In the lab, NbSe2 (P-6m2) shows a volume of 21.56 Å³/atom (diffraction). When 1T-NbSe2 [P-3m1] is calculated with BEEF-vdW, the V/N is 23.3 A^3/atom.